Calculated properties

In experiments on CrSi (P213), the formation enthalpy is -53.3 kJ/mol (298 K, Knudsen effusion mass spectrometry). DFT (r2SCAN) gives FeSi-type CrSi a formation energy of -0.17 eV/atom.
r2SCAN+rVV10 gives Li2InAlS4 in I-4 a formation energy of -1.30 eV/atom.
DFT (r2SCAN) gives Ba2Mg16Ga in C2/m a formation energy of -0.10 eV/atom.
DFT (r2SCAN) predicts that β-Ni2As2O7 in C2/m has a formation energy of -1.28 eV/atom.
optB86b-vdW predicts that HfTeSe in P3m1, No. 156 has a formation energy of -1.07 eV/atom.
DFT (r2SCAN) gives intermetallic Y6Fe2In in Immm, No. 71 a formation energy of -0.14 eV/atom.
DFT (r2SCAN) gives strontium tantalum niobium oxide (SrTa2Nb2O6) in P4/mmm, No. 123 a formation energy of -2.66 eV/atom.
r2SCAN+rVV10 gives cesium strontium tin selenide (Cs4SrSn3Se9) in R3, No. 146 a formation energy of -1.16 eV/atom.
DFT (r2SCAN) predicts that intermetallic IrHgIn3 in Pm-3m, No. 221 has a formation energy of -0.22 eV/atom.
DFT (r2SCAN) predicts that BaGa2Se4 in Cccm has a formation energy of -1.28 eV/atom.
DFT (r2SCAN) gives yttrium scandium nitride (YSc2N3) in P-3m1, No. 164 a formation energy of -2.05 eV/atom.
HSE06+D3 gives CuGaSnS4 in Imma a formation energy of -0.61 eV/atom.
r2SCAN+rVV10 predicts that intermetallic MnIr7 in Fm-3m, No. 225 has a formation energy of -0.14 eV/atom.
r2SCAN+rVV10 predicts that lithium mercury tin selenide (Li2HgSnSe4) in Pc, No. 7 has a formation energy of -0.79 eV/atom.
r2SCAN+rVV10 predicts that gold indium antimonide (AuIn31Sb32) in P-43m, No. 215 has a formation energy of -0.18 eV/atom.
DFT (r2SCAN) gives Zr2CSe MAX phase a formation energy of -1.39 eV/atom.
DFT (r2SCAN) predicts that LiMg6RhBe8Si16P32 in P1, No. 1 has a formation energy of -0.40 eV/atom.
revTPSS gives Y8OsSi7O28 in Cm, No. 8 a formation energy of -3.07 eV/atom.
HSE06+D3 predicts that rubidium erbium mercury telluride (RbErHgTe3) in Cmcm, No. 63 has a formation energy of -1.14 eV/atom.
DFT (r2SCAN) gives intermetallic Y2Ni2Cu15 in C2/m, No. 12 a formation energy of -0.14 eV/atom.
DFT (r2SCAN) gives intermetallic GdAu in Cmcm, No. 63 a formation energy of -0.88 eV/atom.
r2SCAN+rVV10 gives magnesium beryllium tin arsenide (MgBeSn2As4) in I-42m, No. 121 a formation energy of -0.31 eV/atom.
DFT (r2SCAN) gives lanthanum nickel zinc germanide (La2Ni4ZnGe3) in P-4m2, No. 115 a formation energy of -0.64 eV/atom.
r2SCAN+D4 gives intermetallic Cu2Zn in P-3m1, No. 164 a formation energy of -0.04 eV/atom.
DFT (r2SCAN) gives intermetallic V6MnGa in Pm-3, No. 200 a formation energy of -0.17 eV/atom.
DFT (r2SCAN) gives filled skutterudite LaRu4Sb12 a formation energy of -0.41 eV/atom.
DFT (r2SCAN) predicts that PdAg6 in R-3m has a formation energy of -0.01 eV/atom.
DFT (r2SCAN) gives scandium bismuth telluride (Sc4Bi3Te) in Pm-3m, No. 221 a formation energy of -0.96 eV/atom.
DFT (r2SCAN) gives holmium tantalum germanide (Ho2Ta3Ge4) in P21/c, No. 14 a formation energy of -0.72 eV/atom.
hybrid DFT (HSE06) gives barium tantalum oxide (Ba4Ta2O9) in P63/m, No. 176 a formation energy of -3.06 eV/atom.
r2SCAN+rVV10 gives Mg3ZnTe4 in P-4m2 a formation energy of -0.89 eV/atom.
Experiment gives Ca5Si3 (I4/mcm) a formation enthalpy of -442 kJ/mol (give or take 0.036, at 298 K, from vapour pressures by Knudsen effusion). DFT (r2SCAN) predicts that calcium silicide (Ca5Si3) in I4/mcm, No. 140 has a formation energy of -0.56 eV/atom.